With r2SCAN meta-GGA, we obtain for sodium ferrate(IV) in I-4, tetragonal a mean atomic volume of 14 A^3/atom. When Na4FeO4 (P-1) is measured, the volume is 13.48 Å³/atom (diffraction).
Calculations on NiV2Br6 in R-3, rhombohedral with r²SCAN+rVV10 (remark: the magnetic order is undecided) yield a largest atomic magnetic moment of 2.52 μB, a μ0M of 0.00 T and a min(E_non-FM) − EFM of -48 meV per magnetic atom.